Q: What does DFT-PBEsol give for a neutral C vacancy in Hf4CN3 (Cmmm) (32-atom cell)?
A: The density of states within about 0.4 eV of the Fermi energy is 0.281 states/eV per atom.

Q: What does vdW-DF-cx give for a (100) slab of perovskite barium zirconium sulfide (Pnma, #62) (d<sub>slab</sub> = 14.2 Å)?
A: The calculated minimum direct band gap is 1.179 eV.
Experimentally, bulk BaZrS3 (orthorhombic perovskite, Pnma) has a band gap of 1.96 eV (single crystal, 80 K, photoluminescence).

Q: What does PBE0@PBE give for a sheet of InGaSe<sub>2</sub> (P-3m1, #164) (2-layer)?
A: The valence band maximum below the vacuum level is 6.39 eV.

Task: estimate the r2SCAN+D3(BJ)-ATM result for a neutral Ta vacancy (site 1 of 2) in KLiTa2O6 (R3) (30-atom cell).
Answer: total magnetization of the cell 5 Bohr magnetons and maximum site-projected spin moment 1.016 Bohr magnetons

Q: What does DFT-r2SCAN give for a neutral Ti-on-Ru antisite in TiRuO4 (P-421m) (24-atom cell)?
A: The density of states within about 0.4 eV of the Fermi energy is 0.403 states/eV per atom.

Task: estimate the DFT-PBEsol result for a (11-20) slab of Cs<sub>2</sub>HF (R-3m, #166) (d<sub>slab</sub> = 6.5 Å).
Answer: slab thickness between the outermost nuclei 4.508 Å and closest atom–atom distance 2.803 Å

Q: What does DFT-PBE give for a (100) slab of cristobalite-type boron arsenate (d<sub>slab</sub> = 4.6 Å)?
A: The average nearest-neighbor distance ⟨d<sub>NN</sub>⟩ is 1.494 Å, the slab thickness between the outermost nuclei is 3.084 Å and the closest atom–atom distance is 1.414 Å.

Q: What does PET-OMat-S (machine-learned potential) give for CoNiGeSi (Pmc2<sub>1</sub>, #26)?
A: The bulk modulus B is 161 GPa.

Q: What does DFT-PBEsol give for a (100) slab of zirconium diselenide (P2<sub>1</sub>/c, #14) (d<sub>slab</sub> = 19.2 Å)?
A: The valence band maximum below the vacuum level is 5.55 eV.
Measurements on ZrSe2 (P-3m1) find an ionisation energy of 6.12 eV (single crystal, (001) face, photoemission).

Task: estimate the DFT-r2SCAN result for lithium chromium oxide (C2/m, #12).
Answer: maximum site-projected spin moment 2.805 Bohr magnetons
As measured, LiCrO2 (R-3m) has an ordered moment of 2.68 μB (for Cr, give or take 0.13).

Q: What does DFT-PBEsol give for a (100) slab of IrCuAl<sub>4</sub> (I422, #97) (d<sub>slab</sub> = 12.1 Å)?
A: The E<sub>surf</sub> is 1.76 J/m2.

Q: What does rSCAN give for a (110) slab of rock-salt lithium hydride (d<sub>slab</sub> = 12.6 Å) (remark: doubtful: it includes the strain energy of another functional's geometry)?
A: The E<sub>surf</sub> is 0.79 J/m2.

Task: estimate the DFT (LDA) result for a neutral Mo vacancy in W<sub>3</sub>MoS<sub>8</sub> (P-6m2, #187) (48-atom host supercell) (remark: doubtful: the moment doesn't fit the electron count, so bands are partly filled on this k-mesh).
Answer: total magnetization of the cell 1.357 Bohr magnetons and maximum site-projected spin moment 0.301 Bohr magnetons

Q: What does DFT (LDA) give for the (11-20) surface of NbAlN2 (P-3m1) (5.8 Å film)?
A: The density of states within about 0.2 eV of the Fermi energy is 0.287 states/eV per atom.

Task: estimate the DFT-PBEsol result for eta-AuSn<sub>4</sub> (Ccce, #68).
Answer: density of states within about 0.2 eV of the Fermi energy 0.474 states/eV per atom

Q: What does DFT (LDA) give for Pd<sub>5</sub>Pt<sub>3</sub>Se<sub>8</sub> (P1, #1) (remark: doubtful: it includes the strain energy of another functional's geometry)?
A: The PdSe–PtSe mixing energy (P42/m endmembers as reference) is -2.001 meV per atom.

Task: estimate the DFT (LDA) result for NbCo<sub>2</sub>Al (P4/mmm, #123).
Answer: density of states within about 0.2 eV of the Fermi energy 0.748 states/eV per atom and average band velocity magnitude at E<sub>F</sub> 3.821 10⁵ m/s

Q: What does DFT (LDA) give for a neutral Mo vacancy (site 1 of 3) in WMo<sub>3</sub>S<sub>8</sub> (Pmm2, #25) (24-atom supercell, referenced to the pure elements) (remark: doubtful: it includes the strain energy of another functional's geometry)?
A: The defect formation energy is 7.10 eV.

Task: estimate the PW91 result for Ga<sub>4</sub>SbP<sub>3</sub> (P-43m, #215).
Answer: calculated bandgap energy 0.44 eV

Q: What does PET-OMat-S (machine-learned potential) give for Zn on the Ga site (site 4 of 8) in Ga<sub>8</sub>As<sub>7</sub>Sb (Cm, #8) (1-in-24 replacement)?
A: The ΔE<sub>sub</sub> is 0.38 eV.

Task: estimate the DFT-PBE result for HfZrTi<sub>2</sub>O<sub>8</sub> (I-4m2, #119).
Answer: calculated maximum bandgap in the neighbourhood of the Fermi energy 3.448 eV and calculated gap between the highest occupied and lowest unoccupied levels 3.448 eV

Task: estimate the DFT (LDA) result for a (001) slab of HfWO<sub>4</sub> (P2<sub>1</sub>/c, #14) (d<sub>slab</sub> = 7.7 Å).
Answer: valence band maximum below the vacuum level 4.37 eV

Q: What does DFT-PBEsol give for MoFe<sub>2</sub>B<sub>4</sub> (Immm, #71)?
A: The density of states within about 0.2 eV of the Fermi energy is 0.530 states/eV per atom, the degree of spin polarisation around E<sub>F</sub> is -61.66 % and the maximum site-projected spin moment is 0.710 Bohr magnetons.

Task: estimate the DFT-PBE result for the (100) surface of MnFeNi2 (I-4m2) (7.1 Å film).
Answer: total magnetic moment per atom 1.95 Bohr magnetons per atom

Q: What does RPBE give for a (11-20) slab of CoAg (P-6m2, #187) (d<sub>slab</sub> = 5.4 Å)?
A: The vacuum work function is 4.07 eV.

Task: estimate the DFT (LDA) result for a (10-10) slab of wurtzite SiGe (10.2 Å layer with hydrogen surface passivation).
Answer: valence band maximum below the vacuum level 4.47 eV

Q: What does DFT-r2SCAN give for a (001) slab of tetragonal cesium superoxide (I4/mmm, #139) (d<sub>slab</sub> = 7.1 Å)?
A: The vacuum work function is 4.17 eV.

Task: estimate the DFT-PBE result for the (11-20) surface of AuGaTe2 (R3m) (9.1 Å film).
Answer: calculated minimum direct band gap 0.822 eV

Q: What does vdW-DF-cx give for a (100) slab of matlockite-type BaFCl (P4/nmm, #129) (d<sub>slab</sub> = 6.6 Å)?
A: The valence band maximum below the vacuum level is 5.76 eV.

Task: estimate the DFT-PBE result for PtSSe (P21/m) (remark: doubtful).
Answer: density of states within about 0.2 eV of the Fermi energy 0.142 states/eV per atom

Q: What does DFT-r2SCAN give for a (11-20) slab of Sn<sub>3</sub>SeTe<sub>2</sub> (P-3m1, #164) (d<sub>slab</sub> = 8.9 Å)?
A: The calculated minimum direct band gap is 0.833 eV.

Q: What does DFT-PBE give for a (111) slab of RuAg<sub>2</sub> (Fm-3m, #225) (d<sub>slab</sub> = 14.4 Å)?
A: The total density of states (TDOS) at E<sub>F</sub> is 0.846 states/eV per atom, the degree of spin polarisation around E<sub>F</sub> is -67.57 % and the maximum site-projected spin moment is 1.786 Bohr magnetons.